Relaxed structures from a DFT study of vanadium (V, which isn't a vacancy) on In's site in InP (F-43m)

They can include metastable forms and reference structures, such as a clean host or a free molecule. Learned potentials proposed many of the starting structures, and made any amorphous part.

A periodic cell (In26P27V, charge +1, net moment 1 μB), relaxed in HSE06 with forces of up to 0.14 eV/Å left:
54
Lattice="-8.8286 0 8.8286 0 8.8286 8.8286 -8.8286 8.8286 0" pbc="T T T"
In -2.921 2.938 0.03
In -5.88 5.889 0.022
In -2.94 0.03 2.94
In -0.023 2.942 2.934
In -5.89 2.96 2.95
In -8.815 5.905 2.933
In -5.898 8.826 2.935
In -2.949 5.892 2.95
P -4.412 4.413 4.416
P -7.362 7.362 4.421
P -10.29 10.294 4.424
In -5.889 0.029 5.888
In -8.806 2.942 5.894
In -2.937 2.959 5.88
In -11.769 5.894 5.892
In -5.882 5.891 5.876
In -0.017 5.903 5.893
In -8.825 8.831 5.901
In -2.927 8.824 5.896
In -5.885 11.773 5.894
P -7.364 4.428 7.358
P -10.301 7.359 7.358
P -4.423 7.363 7.356
P -13.232 10.298 7.359
P -7.353 10.3 7.359
P -10.29 13.237 7.364
In -5.907 2.937 8.799
In -8.828 5.907 8.829
In -2.949 5.891 8.805
In -11.762 8.833 8.829
In -5.894 8.833 8.828
In -8.828 11.761 8.829
V -8.822 17.606 8.832
P -16.302 10.173 10.164
P -10.24 16.288 10.195
P -10.291 4.429 10.302
P -13.234 7.364 10.301
P -7.354 7.358 10.3
P -10.301 10.3 10.3
P -4.424 10.299 10.3
P -13.254 13.233 10.295
P -7.364 13.237 10.296
In -5.888 5.893 11.765
In -8.832 8.831 11.757
In -11.773 11.773 11.762
P -10.295 7.362 13.236
P -13.24 10.308 13.245
P -7.365 10.294 13.235
P -16.18 13.239 13.244
P -10.306 13.239 13.243
P -13.242 16.186 13.244
P -13.229 13.232 16.191
P -10.178 10.165 16.332
P -16.249 16.284 16.288

A periodic cell (In26P27V, net moment 2 μB), relaxed in HSE06:
54
Lattice="-8.8286 0 8.8286 0 8.8286 8.8286 -8.8286 8.8286 0" pbc="T T T"
In -2.93 0.01 2.928
In -5.887 2.953 2.943
In -8.836 5.899 2.937
P -4.413 4.418 4.415
P -7.357 7.362 4.41
P -10.298 10.301 4.414
In -5.898 0.009 5.899
In -8.829 2.923 5.914
In -2.942 2.951 5.885
In -11.773 5.886 5.885
In -5.886 5.897 5.881
In -8.829 8.833 5.886
P -7.355 4.42 7.355
P -10.301 7.356 7.357
P -4.413 7.361 7.356
P -13.24 10.301 7.359
P -7.356 10.303 7.356
P -10.298 13.246 7.358
In -11.743 2.921 8.83
In -5.913 2.925 8.825
In -14.719 5.9 8.824
In -8.829 5.891 8.829
In -2.936 5.902 8.829
In -11.771 8.833 8.829
In -5.886 8.834 8.828
In -8.828 11.778 8.829
V -8.822 17.604 8.834
P -16.272 10.221 10.212
P -10.243 16.246 10.241
P -10.302 4.419 10.303
P -13.245 7.362 10.301
P -7.354 7.356 10.302
P -10.3 10.303 10.302
P -4.415 10.302 10.302
P -13.249 13.235 10.29
P -7.357 13.248 10.3
In -8.829 2.926 11.744
In -11.773 5.899 11.774
In -5.885 5.886 11.771
In -14.733 8.85 11.752
In -8.828 8.834 11.771
In -11.774 11.78 11.772
P -10.299 7.362 13.248
P -13.24 10.301 13.246
P -7.357 10.301 13.244
P -16.193 13.235 13.237
P -13.242 16.192 13.243
P -10.294 13.232 13.253
In -8.824 5.902 14.722
In -11.749 8.848 14.738
In -14.712 11.78 14.713
P -13.232 13.232 16.195
P -16.241 16.246 16.245
P -10.207 10.215 16.28

A periodic cell (In26P27V, charge -1, net moment 3 μB), relaxed in HSE06 with forces of up to 0.16 eV/Å left:
54
Lattice="-8.8286 0 8.8286 0 8.8286 8.8286 -8.8286 8.8286 0" pbc="T T T"
P -4.413 4.406 4.416
P -7.352 7.348 4.417
P -10.299 10.298 4.41
In -5.891 5.879 5.894
In -8.827 8.83 5.88
In -11.766 11.773 5.891
P -7.357 4.388 7.359
P -10.297 7.349 7.36
P -4.412 7.35 7.356
P -13.247 10.299 7.358
P -7.356 10.301 7.358
P -10.299 13.254 7.357
V -8.837 0.072 8.822
In -8.829 5.868 8.828
In -11.778 8.829 8.83
In -5.88 8.83 8.827
In -8.828 11.789 8.829
In -14.736 11.739 8.863
In -11.736 14.759 8.856
P -10.211 16.268 10.221
P -10.297 4.387 10.301
P -13.24 7.349 10.306
P -7.358 7.35 10.299
P -16.211 10.21 10.276
P -10.299 10.302 10.301
P -4.406 10.296 10.302
P -13.238 13.247 10.288
P -7.354 13.252 10.305
In -8.854 14.755 11.742
In -11.736 17.632 11.739
In -11.763 5.879 11.766
In -14.714 8.842 11.773
In -8.83 8.831 11.777
In -17.622 11.74 11.752
In -11.777 11.784 11.776
In -5.889 11.771 11.767
In -14.709 14.71 11.776
P -10.3 7.349 13.244
P -13.242 10.303 13.243
P -7.354 10.297 13.249
P -16.195 13.248 13.248
P -10.292 13.249 13.239
P -13.243 16.196 13.244
In -11.773 8.842 14.711
In -8.861 11.747 14.726
In -14.709 11.784 14.71
In -11.778 14.71 14.709
In -17.628 14.759 14.749
In -14.748 17.633 14.749
P -10.284 10.232 16.199
P -13.247 13.249 16.196
P -16.264 16.269 16.276
In -11.756 11.746 17.625
In -14.745 14.756 17.634

A periodic cell (In26P27V, charge -2, net moment 4 μB), relaxed in HSE06 with forces of up to 0.13 eV/Å left:
54
Lattice="-8.8286 0 8.8286 0 8.8286 8.8286 -8.8286 8.8286 0" pbc="T T T"
P -4.415 4.411 4.415
P -7.358 7.347 4.395
P -10.296 10.303 4.397
In -5.89 5.899 5.89
In -8.825 8.829 5.866
In -11.77 11.764 5.888
P -7.355 4.405 7.356
P -4.392 7.348 7.357
P -10.305 7.359 7.354
P -13.263 10.303 7.359
P -7.35 10.297 7.353
P -10.302 13.244 7.354
V -8.819 0.027 8.836
In -8.829 5.882 8.828
In -11.795 8.83 8.832
In -5.863 8.83 8.825
In -8.829 11.782 8.829
In -14.753 11.752 8.88
In -11.726 14.746 8.873
P -16.251 10.238 10.239
P -10.2 16.252 10.203
P -10.3 4.405 10.302
P -13.265 7.348 10.3
P -7.352 7.359 10.304
P -10.306 10.297 10.306
P -4.392 10.303 10.298
P -13.243 13.245 10.297
P -7.354 13.246 10.303
In -14.755 8.875 11.734
In -17.605 11.753 11.736
In -8.876 14.745 11.728
In -11.715 17.617 11.717
In -11.77 5.898 11.765
In -8.832 8.83 11.792
In -11.79 11.779 11.791
In -5.89 11.764 11.766
In -14.7 14.712 11.784
P -13.24 10.278 13.245
P -16.185 13.244 13.242
P -10.297 13.242 13.246
P -13.24 16.217 13.244
P -10.299 7.346 13.261
P -7.36 10.304 13.263
In -14.694 11.779 14.697
In -11.785 14.707 14.702
In -11.728 8.877 14.753
In -8.884 11.748 14.755
In -17.613 14.744 14.755
In -14.771 17.615 14.767
P -13.239 13.241 16.193
P -10.225 10.225 16.258
P -16.287 16.249 16.28
In -11.727 11.747 17.603
In -14.761 14.746 17.61

A periodic cell (In26P27V, charge +2), relaxed in DD-RSH-CAM:
54
Lattice="-8.8286 0 8.8286 0 8.8286 8.8286 -8.8286 8.8286 0" pbc="T T T"
In -5.886 5.894 0.041
In -2.944 2.949 0.053
In -2.947 0.058 2.948
In -0.048 2.947 2.941
In -5.884 2.955 2.947
In -8.793 5.894 2.941
In -5.894 8.809 2.934
In -2.951 5.889 2.952
P -4.413 4.411 4.416
P -7.359 7.365 4.421
P -10.285 10.289 4.432
In -5.88 0.058 5.88
In -8.782 2.946 5.888
In -2.943 2.954 5.882
In -11.766 5.892 5.892
In -5.879 5.89 5.876
In -0.04 5.894 5.886
In -8.821 8.826 5.908
In -2.936 8.806 5.893
In -5.892 11.772 5.892
P -7.365 4.429 7.364
P -10.301 7.354 7.355
P -4.423 7.367 7.36
P -13.222 10.289 7.369
P -7.353 10.303 7.355
P -10.288 13.229 7.367
In -5.886 2.947 8.775
In -8.828 5.912 8.828
In -2.943 5.892 8.784
In -11.748 8.826 8.834
In -5.909 8.827 8.824
In -8.827 11.752 8.83
V -8.823 17.608 8.834
P -16.359 10.153 10.119
P -10.193 16.319 10.182
P -10.29 4.43 10.294
P -13.233 7.367 10.3
P -7.355 7.355 10.304
P -10.302 10.303 10.303
P -4.432 10.289 10.29
P -13.243 13.238 10.295
P -7.365 13.231 10.293
In -8.834 8.828 11.75
In -5.891 5.892 11.765
In -11.766 11.771 11.765
P -10.297 7.367 13.236
P -13.242 10.306 13.244
P -7.368 10.29 13.228
P -16.189 13.24 13.242
P -10.297 13.238 13.245
P -13.242 16.186 13.243
P -13.241 13.239 16.19
P -16.297 16.32 16.3
P -10.117 10.138 16.38

A periodic cell (In26P27V, charge +2, net moment 2 μB), relaxed in DD-RSH-CAM:
54
Lattice="-8.8286 0 8.8286 0 8.8286 8.8286 -8.8286 8.8286 0" pbc="T T T"
In -2.918 2.928 0.023
In -5.877 5.891 0.022
In -2.95 0.038 2.943
In -0.024 2.942 2.93
In -8.819 5.907 2.928
In -5.891 2.958 2.955
P -4.414 4.415 4.415
P -7.366 7.364 4.411
P -10.289 10.288 4.421
In -5.88 0.037 5.886
In -8.808 2.938 5.901
In -2.937 2.956 5.873
In -11.774 5.887 5.89
In -5.889 5.903 5.873
In -0.014 5.905 5.898
In -8.829 8.839 5.899
P -7.358 4.424 7.356
P -10.304 7.342 7.356
P -4.426 7.359 7.354
P -13.224 10.301 7.356
P -7.353 10.294 7.357
P -10.294 13.228 7.359
In -5.906 2.931 8.805
In -8.828 5.904 8.829
In -2.95 5.893 8.804
In -11.763 8.842 8.825
In -5.894 8.841 8.832
In -8.828 11.775 8.829
V -8.821 17.598 8.834
P -16.3 10.208 10.171
P -10.259 16.268 10.208
P -10.299 4.426 10.302
P -7.352 7.344 10.303
P -13.229 7.358 10.304
P -10.303 10.294 10.301
P -4.432 10.301 10.302
P -13.249 13.226 10.285
P -7.361 13.229 10.299
In -14.734 8.841 11.749
In -11.77 5.903 11.784
In -5.883 5.886 11.767
In -8.827 8.84 11.758
In -11.775 11.786 11.767
P -10.29 7.366 13.245
P -13.242 10.292 13.244
P -7.366 10.29 13.238
P -16.187 13.233 13.245
P -10.297 13.232 13.243
P -13.242 16.177 13.244
In -11.75 8.839 14.738
In -14.711 11.786 14.719
P -13.233 13.223 16.202
P -10.179 10.195 16.324
P -16.228 16.262 16.276

A periodic cell (In26P27V, charge +1, net moment 1 μB), relaxed in DD-RSH-CAM with forces of up to 0.15 eV/Å left:
54
Lattice="-8.8286 0 8.8286 0 8.8286 8.8286 -8.8286 8.8286 0" pbc="T T T"
In -2.92 2.928 0.023
In -5.872 5.886 0.024
In -2.946 0.041 2.942
In -0.023 2.94 2.933
In -5.891 2.956 2.95
In -8.818 5.905 2.933
In -2.944 5.892 2.95
P -4.414 4.416 4.415
P -7.358 7.365 4.412
P -10.288 10.295 4.424
In -5.884 0.041 5.887
In -8.81 2.937 5.897
In -2.938 2.956 5.878
In -11.768 5.889 5.893
In -5.887 5.891 5.878
In -0.016 5.903 5.893
In -8.822 8.829 5.899
In -5.882 11.772 5.894
P -4.42 7.364 7.349
P -7.363 4.42 7.358
P -10.3 7.359 7.359
P -13.228 10.302 7.359
P -7.354 10.301 7.36
P -10.292 13.24 7.361
In -5.906 2.931 8.803
In -8.828 5.9 8.829
In -2.955 5.888 8.802
In -11.766 8.831 8.831
In -5.89 8.832 8.827
In -8.827 11.766 8.83
V -8.821 17.593 8.834
P -16.303 10.198 10.163
P -10.258 16.273 10.204
P -10.295 4.421 10.299
P -13.236 7.364 10.309
P -7.355 7.359 10.299
P -10.302 10.302 10.299
P -4.427 10.304 10.3
P -13.252 13.232 10.292
P -7.363 13.242 10.299
In -5.889 5.889 11.764
In -14.733 8.836 11.753
In -8.834 8.83 11.758
In -11.774 11.772 11.765
P -10.298 7.367 13.245
P -13.241 10.301 13.245
P -7.368 10.296 13.236
P -16.182 13.238 13.245
P -10.302 13.238 13.243
P -13.242 16.184 13.244
In -11.75 8.835 14.735
P -13.229 13.231 16.194
P -10.174 10.186 16.333
P -16.23 16.268 16.28

A periodic cell (In26P27V, charge +1, net moment 3 μB), relaxed in DD-RSH-CAM:
54
Lattice="-8.8286 0 8.8286 0 8.8286 8.8286 -8.8286 8.8286 0" pbc="T T T"
In -2.935 0.007 2.935
In -5.885 2.958 2.942
In -8.838 5.906 2.932
P -4.414 4.419 4.415
P -7.358 7.356 4.412
P -10.302 10.301 4.417
In -5.893 0.007 5.894
In -8.836 2.927 5.909
In -2.945 2.957 5.886
In -5.889 5.9 5.886
In -8.832 8.842 5.883
P -7.361 4.412 7.356
P -10.301 7.349 7.354
P -4.415 7.36 7.355
P -13.239 10.298 7.356
P -7.357 10.294 7.356
P -10.298 13.239 7.357
In -11.744 2.927 8.827
In -5.91 2.93 8.827
In -14.719 5.904 8.825
In -8.828 5.897 8.829
In -2.938 5.904 8.829
In -11.771 8.842 8.826
In -5.886 8.842 8.831
In -8.829 11.783 8.828
V -8.822 17.605 8.835
P -16.261 10.232 10.221
P -10.296 4.412 10.302
P -7.354 7.35 10.304
P -13.241 7.358 10.302
P -10.299 10.294 10.302
P -4.416 10.298 10.301
P -13.246 13.231 10.291
P -7.359 13.239 10.301
P -10.259 16.238 10.251
In -8.823 2.929 11.751
In -11.768 5.9 11.77
In -8.826 8.843 11.774
In -14.735 8.856 11.75
In -11.775 11.784 11.772
In -14.712 14.716 11.775
P -10.299 7.357 13.246
P -13.241 10.287 13.245
P -7.354 10.301 13.241
P -16.192 13.231 13.244
P -10.292 13.23 13.245
P -13.242 16.184 13.244
In -8.822 5.906 14.725
In -11.747 8.856 14.738
In -14.71 11.783 14.713
In -11.773 14.716 14.711
P -13.236 13.229 16.196
P -16.228 16.238 16.233
P -10.217 10.224 16.271

A periodic cell (In26P27V, net moment 2 μB), relaxed in DD-RSH-CAM:
54
Lattice="-8.8286 0 8.8286 0 8.8286 8.8286 -8.8286 8.8286 0" pbc="T T T"
In -2.931 0.01 2.93
In -5.888 2.953 2.943
In -8.837 5.898 2.939
P -4.413 4.418 4.415
P -7.357 7.363 4.409
P -10.297 10.302 4.414
In -5.896 0.009 5.897
In -8.83 2.924 5.913
In -2.942 2.951 5.885
In -5.886 5.897 5.881
In -8.829 8.833 5.886
P -7.355 4.42 7.355
P -10.301 7.356 7.357
P -4.413 7.362 7.355
P -13.24 10.302 7.359
P -7.356 10.303 7.356
P -10.298 13.246 7.358
In -11.743 2.922 8.829
In -5.912 2.926 8.826
In -14.718 5.898 8.824
In -8.829 5.891 8.829
In -2.938 5.9 8.829
In -11.771 8.833 8.83
In -5.886 8.834 8.828
In -8.828 11.778 8.829
V -8.822 17.602 8.835
P -16.267 10.226 10.216
P -10.25 16.24 10.248
P -10.302 4.419 10.303
P -13.246 7.362 10.302
P -7.354 7.357 10.302
P -10.3 10.303 10.302
P -4.416 10.303 10.301
P -13.249 13.235 10.291
P -7.357 13.249 10.3
In -8.828 2.927 11.745
In -11.773 5.899 11.774
In -5.885 5.885 11.771
In -8.829 8.833 11.771
In -14.732 8.851 11.753
In -11.774 11.779 11.772
P -10.3 7.363 13.248
P -13.24 10.301 13.246
P -7.357 10.302 13.244
P -16.192 13.235 13.237
P -13.242 16.192 13.243
P -10.294 13.233 13.253
In -8.824 5.901 14.72
In -11.75 8.85 14.737
In -14.712 11.779 14.713
In -11.773 14.715 14.714
P -13.232 13.232 16.194
P -16.235 16.241 16.238
P -10.211 10.22 16.276

A periodic cell (In26P27V, charge -1, net moment 3 μB), relaxed in DD-RSH-CAM:
54
Lattice="-8.8286 0 8.8286 0 8.8286 8.8286 -8.8286 8.8286 0" pbc="T T T"
P -4.412 4.41 4.416
P -7.35 7.346 4.415
P -10.301 10.294 4.414
In -5.895 5.875 5.897
In -8.824 8.827 5.881
In -11.765 11.774 5.892
P -7.36 4.385 7.364
P -4.412 7.346 7.355
P -10.299 7.352 7.358
P -13.243 10.294 7.356
P -7.356 10.302 7.358
P -10.298 13.257 7.358
V -8.842 0.087 8.817
In -8.829 5.873 8.828
In -11.777 8.828 8.833
In -5.88 8.828 8.825
In -8.827 11.789 8.83
In -14.727 11.74 8.863
In -11.74 14.752 8.861
P -10.231 16.247 10.24
P -10.292 4.385 10.297
P -13.241 7.346 10.307
P -7.356 7.351 10.3
P -16.189 10.241 10.297
P -10.299 10.302 10.301
P -4.41 10.294 10.305
P -13.24 13.247 10.29
P -7.354 13.255 10.303
In -8.857 14.75 11.745
In -11.739 17.628 11.741
In -11.759 5.875 11.763
In -14.71 8.842 11.775
In -8.832 8.828 11.777
In -17.622 11.741 11.759
In -11.776 11.783 11.775
In -5.89 11.773 11.767
In -14.707 14.713 11.778
P -10.301 7.346 13.246
P -13.243 10.302 13.243
P -7.353 10.293 13.247
P -16.194 13.246 13.246
P -10.292 13.249 13.239
P -13.242 16.202 13.244
In -11.778 8.839 14.707
In -14.709 11.783 14.711
In -8.859 11.751 14.718
In -11.778 14.713 14.708
In -17.622 14.753 14.746
In -14.745 17.628 14.747
P -10.312 10.268 16.172
P -13.246 13.249 16.195
P -16.245 16.248 16.257
In -11.765 11.75 17.627
In -14.741 14.75 17.63

A periodic cell (In26P27V, charge -2, net moment 4 μB), relaxed in DD-RSH-CAM with forces of up to 0.18 eV/Å left:
54
Lattice="-8.8286 0 8.8286 0 8.8286 8.8286 -8.8286 8.8286 0" pbc="T T T"
P -4.415 4.411 4.415
P -7.359 7.347 4.394
P -10.295 10.305 4.396
In -5.891 5.899 5.888
In -8.824 8.829 5.866
In -11.77 11.764 5.888
P -7.356 4.404 7.353
P -4.393 7.348 7.357
P -10.305 7.359 7.354
P -13.264 10.304 7.36
P -7.35 10.298 7.353
P -10.302 13.245 7.354
V -8.814 0.026 8.84
In -8.829 5.88 8.827
In -11.795 8.83 8.832
In -5.863 8.831 8.825
In -8.828 11.782 8.83
In -14.751 11.756 8.88
In -11.728 14.745 8.873
P -16.244 10.244 10.245
P -10.214 16.25 10.211
P -10.302 4.405 10.302
P -13.266 7.347 10.298
P -7.353 7.359 10.303
P -10.306 10.298 10.306
P -4.392 10.305 10.297
P -13.242 13.245 10.297
P -7.354 13.248 10.304
In -14.753 8.871 11.737
In -17.604 11.757 11.737
In -8.877 14.745 11.727
In -11.721 17.618 11.722
In -11.771 5.899 11.765
In -8.833 8.831 11.792
In -11.788 11.779 11.793
In -5.89 11.765 11.766
In -14.701 14.711 11.783
P -13.239 10.277 13.246
P -16.184 13.245 13.243
P -10.295 13.242 13.247
P -13.24 16.212 13.245
P -10.299 7.346 13.26
P -7.361 10.306 13.263
In -14.692 11.779 14.698
In -11.783 14.704 14.704
In -11.729 8.873 14.752
In -8.887 11.747 14.755
In -17.613 14.743 14.753
In -14.766 17.617 14.761
P -13.238 13.242 16.194
P -10.227 10.222 16.257
P -16.277 16.247 16.268
In -11.728 11.747 17.6
In -14.762 14.745 17.609
